Al2Se4Te (I4/m, No. 87); PET-OMAD-S (machine-learned potential); Debye temperature from elastic wave velocities 241.4 K
CGeNbTi (P-6m2, No. 187); r²SCAN; bulk resistivity at room temperature 42.2 μΩ cm
Pb2Sn2Te5Zn (Imm2, No. 44); SevenNet-l3i5 (machine-learned potential) (remark: without LO-TO splitting); highest Γ-point phonon frequency 124 1/cm
C6MoNb2TaTi2 (C2, No. 5); r²SCAN; average bond length from Ta to its 6 closest atoms 2.203 Å; average bond length from Mo to its 6 closest atoms 2.215 Å
zirconium digermanide (ZrGe2) (Fddd, No. 70); GGA-PBEsol; lowest ω_opt(Γ) (< 0 if imaginary) 96.15 1/cm
chalcopyrite AgAlS2 (I-42d); DD-PBE0; calculated direct band gap 3.396 eV; vs expt.: band gap 3.13 eV (single crystal, room-temperature gap)
AlCGa3O4 (Cc, No. 9); GGA-PBEsol; effective mass of electrons 0.30 m₀
dehydroxylated pyrophyllite (Al2O11Si4) (P-1, No. 2), (001) plane strained biaxially by +2.25%, remaining dimensions unchanged; evGW@r²SCAN; calculated bandgap energy 8.27 eV
B1 rubidium iodide; DFT-LDA; calculated bandgap energy 3.75 eV; vs expt.: optical gap 5.7 eV (lowest absorption peak)
Al2LaPd5 (I4/mmm, No. 139); GGA-PBEsol (remark: without LO-TO splitting); highest Γ-point phonon frequency 331 1/cm
niobium gallium carbide (Nb2GaC) (R3m, No. 160); r²SCAN; lowest ω_opt(Γ) (< 0 if imaginary) 112.5 1/cm
GaAl3N3P (Amm2); HSE; calculated bandgap energy 0.38 eV